Formula & Space group & Case & expt. & Method & Remark & Result \\
\hline
TiPd5In4 & Cmmm & (010) surface & - & r2SCAN meta-GGA & - & γ_surf 0.83 J/m^2 \\
ordered CsPt2Ge1.5Si0.5 & P-4m2 & - & - & r2SCAN meta-GGA & - & ρ_calc 8.19 g/cm³; formation energy with respect to competing phases 118 meV per atom; cohesive energy Ec 4.47 eV per atom; Fermi-level density of states 0.39 per eV per atom \\
Zr5Cu16Zn3 & P-43m & - & - & r2SCAN meta-GGA & - & modulus of rigidity 52 GPa; Young's modulus 139 GPa \\
Ta6S & C2/c & - & - & r2SCAN meta-GGA & - & net spin moment 0.00 Bohr magnetons per atom \\
ordered Ga0.5Al0.5Te & Cmc21 & - & - & r2SCAN+rVV10 & - & Young's modulus 34 GPa \\
Bi6Mg26Th4O43 & P-1 & - & - & r2SCAN+U & - & modulus of rigidity 74 GPa; Young's modulus 181 GPa \\
CuNbO3 & C2/m & - & - & r2SCAN meta-GGA & - & average volume per atom 14.0 Å³/atom \\
ErNiGe3 & Cmmm & - & - & r2SCAN meta-GGA & - & modulus of rigidity 65 GPa; Young's modulus 164 GPa \\
Y6Ni16Ge7 & Fm-3m & H_i & - & r2SCAN meta-GGA & in a cell of 29 atoms & single-atom hydrogen binding energy in the host 1.23 eV; partial atomic volume of a single added H atom -1.9 Å^3 \\
ordered NaIn0.4Ga0.6O2 & C2/m & (11-1) slab & - & r2SCAN+rVV10 & - & γ_surf 1.12 J/m^2 \\
Hf5Ge3Si & P63/mcm & interstitial O & - & r2SCAN meta-GGA & - & single-atom oxygen binding energy in the host 2.21 eV; partial atomic volume of a single added O atom 11.7 Å^3; O-induced change in net cell magnetic moment (one atom added) 0.00 Bohr magnetons \\
Lu2W3O12 (lutetium tungstate) & Ia-3d & - & - & r2SCAN meta-GGA & - & heat of formation -2.79 eV per atom \\
K5NaIn2NHS5 & P1 & - & - & r2SCAN meta-GGA & - & modulus of rigidity 10 GPa; Young's modulus 25 GPa \\
PdHf7O16 & C2/c & - & - & r2SCAN meta-GGA & - & ρ_calc 9.27 g/cm³; formation energy with respect to competing phases 50 meV per atom; cohesive energy Ec 7.25 eV per atom \\
BiCdO2Cl & P4mm & - & BiCdO2Cl (P21/m): volume 18.65 Å³/atom (293 K, diffraction) & r2SCAN+D4 & - & average volume per atom 20.1 Å³/atom \\
Cu5Sc3In2O10 & C2221 & - & - & r2SCAN meta-GGA & - & ion-clamped dielectric constant (r²SCAN) 5.26 \\
AgAlF6 & R-3 & (01-12) slab & - & r2SCAN+rVV10 & about 0.9 eV more on a face of like energy & ionization potential (semilocal DFT) 9.51 eV; electron affinity χ from a semilocal functional 8.15 eV \\
Lu9Zr10N20 & R-3m & (0001) slab & - & r2SCAN meta-GGA & - & work function φ 7.15 eV \\
Sc2TiN3 & C2/m & (10-1) slab & - & r2SCAN meta-GGA & - & γ_surf 1.39 J/m^2 \\
ordered Rb0.5Na0.5InO2 & R-3m & - & - & r2SCAN meta-GGA & - & modulus of rigidity 57 GPa; Young's modulus 143 GPa \\
Sr2BeSb2 & Ibam & - & - & HSE06 hybrid DFT & - & computed smallest direct gap 1.21 eV; computed Eg^SOC 0.61 eV \\
CuSb & Pmma & - & - & r2SCAN meta-GGA & - & average volume per atom 21.2 Å³/atom \\
TiVO4(OH) & Pnma & - & - & r2SCAN+U+rVV10 & - & net spin moment 0.00 Bohr magnetons per atom \\
Pt3InSn5 & Imm2 & (031) slab & - & r2SCAN meta-GGA & - & γ_surf 0.62 J/m^2 \\
Ca3MgCdO5 & Cm & - & - & r2SCAN meta-GGA & - & heat of formation -2.73 eV per atom \\
Zr2W3Re & P4332 & (100) slab & - & r2SCAN meta-GGA & - & work function φ 3.84 eV \\
NaRhIrP & Cmcm & - & - & DFT (PBEsol) & - & average volume per atom 16.6 Å³/atom \\
In2SeS2 & R-3m & Sn on In's site & - & the study of a defect (r2SCAN+rVV10, against HSE06's band edges) & - & formation energy of the defect with the Fermi level at mid-gap, under growth conditions that favour it -0.51 eV \\
Cs2Cd3TeS3 & Pna21 & - & - & r2SCAN+rVV10 & - & heat of formation -1.00 eV per atom \\
Mn5GeB2 & I4/mcm & (105) slab & - & r2SCAN meta-GGA & - & γ_surf 1.91 J/m^2 \\
Rb3Al11O18 & P21/m & - & - & r2SCAN+rVV10 & - & area-weighted mean surface energy from the Wulff construction 0.70 J/m^2; Wulff area ratio A_{hkl}/A_total for the dominant form 65 %; particle flatness (Wulff model) 3.73; elongation ratio of the Wulff shape 1.01; Wulff shape sphericity Ψ 0.67; formation energy of a 5 nm nanoparticle -3.029 eV per atom \\
VO2F (vanadium dioxyfluoride) & P212121 & - & - & HSE06 hybrid DFT & - & computed smallest direct gap 3.00 eV \\